{"compound": "orthorhombic Ti3MoN2", "space_group": "Imm2", "method": "r2SCAN meta-GGA", "V/N [A^3/atom]": 12.5}
{"compound": "orthorhombic ZrW", "space_group": "Cmmm", "method": "MACE-MPA-0 (machine-learned potential)", "Hill shear modulus [GPa]": 51.52, "Young's modulus (Voigt–Reuss–Hill average) [GPa]": 141.9, "isotropic Poisson ratio (VRH)": 0.377, "longitudinal sound velocity vl (polycrystalline) [km/s]": 4.632, "transverse wave speed cT in a polycrystalline solid [km/s]": 2.057, "Debye temperature (elastic) [K]": 260.1}
{"compound": "omega-phase Ti", "system": "+1.6% biaxial strain in the (11-20) plane", "method": "EAM (force field)", "remark": "without LO-TO splitting", "maximum zone-center phonon frequency (no LO-TO splitting) [1/cm]": 287}
{"compound": "orthorhombic LiAg3Pd2H4", "space_group": "Amm2", "system": "+2% uniaxial strain along [100]", "method": "r2SCAN meta-GGA", "D(E) averaged from about 0.2 eV below to about 0.2 eV above EF [states/eV per atom]": 0.110}
{"compound": "tetragonal Fe2CoPd", "space_group": "P4/mmm", "system": "-3.6% uniaxial strain along [001]", "method": "SCAN", "net magnetization [μB per atom]": 2.03}
{"compound": "WMoS2Se2", "system": "sheet", "method": "HSE06@PBE", "electron affinity [eV]": 3.63}
{"compound": "monoclinic CaMgZn4As4", "space_group": "P2/m", "system": "-2.4% biaxial strain in the (001) plane", "method": "PET-OMAD-S (machine-learned potential)", "remark": "without LO-TO splitting", "maximum zone-center phonon frequency (no LO-TO splitting) [1/cm]": 248}
{"compound": "hexagonal NaZnCO3F", "space_group": "P-6m2", "system": "at 2 GPa", "method": "r2SCAN meta-GGA", "average electron effective mass [m_e]": 0.45}
{"compound": "monoclinic AuCuMn2Sb2", "space_group": "Cm", "method": "RPBE", "calculated band gap Eg [eV]": 0.00}
{"compound": "Nb2ReS6", "system": "sheet", "method": "BLYP", "ΔEf [eV/atom]": -1.00}
{"compound": "rhombohedral Al5BN6", "space_group": "R3", "system": "+1.2% uniaxial strain along [0001]", "method": "HSE06@PBE", "calculated min. direct gap [eV]": 5.761}
{"compound": "tetragonal SnTiSi2O8", "space_group": "I-4m2", "method": "DFT (PBEsol)", "lowest Γ-point phonon frequency excluding acoustic modes (imaginary reported as negative) [1/cm]": 138.7, "relative permittivity εr (electronic contribution, averaged over directions)": 4.788, "long-wavelength refractive index n∞ averaged over polarisation directions": 2.188, "ne − no": 0.023}
{"compound": "orthorhombic MgSeO4", "space_group": "Cmcm", "system": "on the lattice of MnSeO4", "method": "MACE-MPA-0 (machine-learned potential)", "bulk elastic modulus [GPa]": 36}
{"compound": "NiAs-type SnCu", "method": "DFT (PBE)", "V/N [A^3/atom]": 19.4, "lab value": "volume = 19.33 Å³/atom (diffraction)"}
{"compound": "tetragonal Tl2SnPbI6", "space_group": "P4/mmm", "method": "DFT-LDA", "directionally averaged hole effective mass (harmonic mean) [m_e]": 0.047}
{"compound": "Ca2CuBiO4", "space_group": "P4/mmm", "method": "r2SCAN+D3(BJ)", "D(E) averaged from about 0.2 eV below to about 0.2 eV above EF [states/eV per atom]": 0.197}
{"compound": "MgC2", "space_group": "C2/c", "method": "RPBE", "V/N [A^3/atom]": 12.8}
{"compound": "orthorhombic perovskite BaTiO3", "method": "SevenNet-0+D3(BJ) (machine-learned potential)", "ΔEf [eV/atom]": -3.23, "lab value": "BaTiO3 (P4mm): formation enthalpy = -1659.8 kJ/mol (298 K)"}
{"compound": "monoclinic TiMoSi2", "space_group": "P21/m", "system": "-1.2% uniaxial strain along [001]", "method": "DFT (PBEsol)", "V/N [A^3/atom]": 14.1}
{"compound": "monoclinic ordered In0.5Ga1.5O3", "space_group": "Cm", "system": "+1.5% biaxial strain in the (010) plane", "method": "GFN1-xTB (tight binding)", "E(ε) − E(0) [meV per atom]": 3.666, "mean in-plane stress σ∥ (positive = tensile) [GPa]": 3.238}
{"compound": "orthorhombic In2Ga2P3As", "space_group": "Pmm2", "system": "+2% uniaxial strain along [100], other dimensions held", "method": "DFT (PBEsol)", "directionally averaged hole effective mass (harmonic mean) [m_e]": 0.105, "E(ε) − E(0) [meV per atom]": 3.468, "stress along the uniaxial loading direction (positive for tension) [GPa]": 2.444}
{"compound": "8H-ZnS", "system": "-1% biaxial strain in the (0001) plane", "method": "DFT (PBE)", "unit-cell parameter a [angstrom]": 3.807, "unit-cell edge length c [angstrom]": 25.30, "mass density [g/cm³]": 4.076, "average nearest-neighbor distance [angstrom]": 2.342, "shortest Zn–X distance (X in the first shell) [angstrom]": 2.342, "maximum distance from Zn to its first-shell neighbors [angstrom]": 2.356, "lab value": "unstrained ZnS (8H, P63mc): a = 3.82, c = 24.96 Å; unstrained ZnS (phase not stated): density = 4.079 g/cm³ (300 K)"}
{"compound": "rhombohedral TiTa2NbC4", "space_group": "R3m", "system": "+1% biaxial strain in the (0001) plane", "method": "PET-MAD-S 1.6 (machine-learned potential)", "E(ε) − E(0) [meV per atom]": 2.834, "mean in-plane stress σ∥ (positive = tensile) [GPa]": 4.130}
{"compound": "tetragonal SrCaCu2Se4", "space_group": "P4/mmm", "method": "DFT (PBE)", "unit-cell parameter a [angstrom]": 4.894, "unit-cell edge length c [angstrom]": 8.165, "mass density [g/cm³]": 4.846, "average nearest-neighbor distance [angstrom]": 2.640}